Calculated properties

| Crystal | Symmetry | Case | Theory | Remark | Highest Γ-point phonon frequency [1/cm] | experiment |
|---|---|---|---|---|---|---|
| cubic antiperovskite Ca3GeO | Pm-3m | P = 2 GPa | DFT-PBEsol | without LO-TO splitting | 368 | - |
| TeS2 | R-3m | -1% biaxial strain in the (0001) plane | vdW-DF3-opt2 | without LO-TO splitting | 302 | - |
| CsKAu2F8 | Imm2 | - | DFT-HSE06 | without LO-TO splitting | 609 | - |
| intermetallic Ir2CdAl | P4/mmm | - | rev-vdW-DF2 | without LO-TO splitting | 334 | - |
| yttrium scandium oxide Y3Sc5O4 | C2 | - | SevenNet-0 (machine-learned potential) | without LO-TO splitting | 400 | - |
| intermetallic Lu2Mn3NiSn4 | C222 | - | MACE-MPA-0 (machine-learned potential) | without LO-TO splitting | 222 | - |
| intermetallic TaRuIrCu | Pmmm | - | PET-OMat-S (machine-learned potential) | without LO-TO splitting | 211 | - |
| Ta3W2 | I4/mmm | - | DFT-HSE06 | without LO-TO splitting | 183 | - |
| lutetium tin selenide Lu2SnSe | R-3m | - | PET-OMat-S (machine-learned potential) | without LO-TO splitting | 164 | - |
| Ba2SrMg2Bi4 | C2/m | - | DFT-r2SCAN | without LO-TO splitting | 222 | - |
| HfSc3Co2 | Fmm2 | - | DFT-r2SCAN | without LO-TO splitting | 237 | - |
| InAl3PSb3 | R3m | -3% uniaxial strain along [11-20] | DFT-HSE06 | without LO-TO splitting | 429 | - |
| intermetallic Y3CuAl3Sn2 | P-62m | - | DFT-HSE06 | without LO-TO splitting | 293 | - |
| intermetallic Y2ZnGa3Al4 | P-4m2 | - | DFT-PBEsol | without LO-TO splitting | 365 | - |
| S5TeTi3 | P31m | - | rVV10 | without LO-TO splitting | 346 | - |
| wurtzite CdO | P63mc | - | DFT (LDA) | without LO-TO splitting | 446 | CdO (rocksalt, Fm-3m): highest zone-centre phonon 262 cm⁻¹ (infrared measurements) |
| yttrium bismuth oxide Y2BiO2 | I4/mmm | +3% [100] uniaxial strain | PET-OMat-S (machine-learned potential) | without LO-TO splitting | 514 | - |
| intermetallic Ag2Au | I4/mmm | +3% (001) biaxial strain | DFT-HSE06 | without LO-TO splitting | 141 | - |
| Na2Rh | Fm-3m | - | DFT-r2SCAN | doubtful; without LO-TO splitting | 145 | - |
| intermetallic Ta2Co | I4/mcm | - | MACE-MPA-0 (machine-learned potential) | without LO-TO splitting | 237 | - |
| rubidium gallium fluoride Rb2GaF5 | P4/mmm | - | DFT-PBEsol | without LO-TO splitting | 501 | - |
| intermetallic MgIr3 | Imm2 | P = 3 GPa | DFT-PBEsol | without LO-TO splitting | 354 | - |
| intermetallic TaMoGa | I4mm | - | DFT-PBEsol | without LO-TO splitting | 228 | - |
| intermetallic V3IrRh2 | C2/m | - | DFT-r2SCAN | without LO-TO splitting | 253 | - |
| ordered Mg0.25Zn0.75Te | P-43m | - | DFT-PBEsol | without LO-TO splitting | 265 | - |
| AlCNSi | P3m1 | -1.5% (11-20) biaxial strain | DFT-PBEsol | without LO-TO splitting | 814 | - |
| TiCoIrAl | Pmmm | - | PET-OMat-S (machine-learned potential) | without LO-TO splitting | 360 | - |
| magnesium vanadium sulfide MgV2S6 | C2/m | +3% (001) biaxial strain, out-of-plane dimension fixed | DFT-PBEsol | without LO-TO splitting | 529 | - |
| BiPSc2 | P63/mmc | P = 0.5 GPa | HISS | without LO-TO splitting | 304 | - |
| tin lead selenide Sn4PbSe5 | I4/m | P = 2 GPa | DFT-PBEsol | without LO-TO splitting | 137 | - |
| Cd4S6SeZn3 | R3m | +0.5% (0001) biaxial strain | DFT-PBEsol | without LO-TO splitting | 329 | - |
| Sr2NbO4 | I4/mmm | at 10 GPa | DFT-HSE06 | without LO-TO splitting | 703 | - |